Calculated properties

At the DFT-PBEsol level, Sr4Al2Ge2BiAs (Pm, #6) shows a formation energy from the elements of -0.56 eV per atom.
According to DFT-PBEsol, V2Co4PtGeSi4 (I4mm) has an electronic DOS in a window of about ±0.4 eV centered on the Fermi energy of 0.705 states/eV per atom, a spin polarisation near the Fermi level of 6.02 % and a largest local magnetic moment (spin contribution) of 0.360 μB.
At the PET-MAD-S 1.6 (machine-learned potential) level, Ga5InAsP5 (P3m1, #156) shows a volume per atom of 21.5 Å³ per atom.
At the DFT-PBEsol level, Ni2Mn (P21/m, #11) (+1.5% uniaxial strain parallel to [100]) shows a longest Ni–X distance (X = first-shell neighbor) of 2.518 Å and an avg. transverse strain ε_T of -0.407 %.
At the vdW-DF level, Mn2CrI6 (C2/m, #12) (under biaxial strain of +1% in the (001) plane) shows a net magnetic moment μ of 1.56 μB per atom.
At the HSE12s level, a 2D sheet of TiWSeS3 shows an electronic DOS in a window of about ±0.2 eV centered on the Fermi energy of 0.295 states/eV per atom.
At the DFT-r2SCAN level, Al2CO (R-3m, #166) shows a unit-cell edge length a of 3.060 Å, a unit-cell edge length c of 29.22 Å, a mass per unit volume of 3.447 g/cm3 and a mean nearest-neighbour distance of 1.948 Å. As measured, Al2CO (wurtzite type, P63mc) has a density of 3.09 g/cm³ (X-ray density, x-ray diffraction).
At the DFT-r2SCAN level, HgAg2SiSe4 (Pmn21, #31) shows a volume per atom of 25.8 Å³ per atom.
According to vdW-DF3-opt1, NbTa5 (P-3m1, #164) (-1.5% uniaxial strain parallel to [0001]) has an electronic DOS in a window of about ±0.2 eV centered on the Fermi energy of 1.320 states/eV per atom.
At the DFT-PBEsol level, BiBa2I (P4/mmm, #123) shows a K_0 of 26 GPa.
According to DFT-r2SCAN, B2 CoFe (Pm-3m) has a volume per atom of 11.4 Å³ per atom. Experimentally, CoFe (Pm-3m) has a volume of 11.66 Å³/atom (diffraction).
At the SevenNet-0 (machine-learned potential) level, RuTaTi2 (Ama2, #40) shows a lowest optical phonon frequency at Γ (imaginary shown as negative) of 43.16 cm⁻¹.
At the DFT-r2SCAN level, Cu2SO3 (P21/c, #14) shows a 50th-percentile optical transition energy of 6.263 eV.
According to DFT-r2SCAN, AlCuTi2 (Pmmm, #47) (under 8 GPa) has a volume per atom of 14.2 Å³ per atom.
At the MACE-MPA-0 (machine-learned potential) level, CuMnYP2 (I-4m2, #119) (remark: not the ground state) shows a lowest optical phonon frequency at Γ (imaginary shown as negative) of 100.2 cm⁻¹.
According to vdW-DF2, Np3Te4 (I-43d, #220) has a largest local magnetic moment (spin contribution) of 4.122 μB.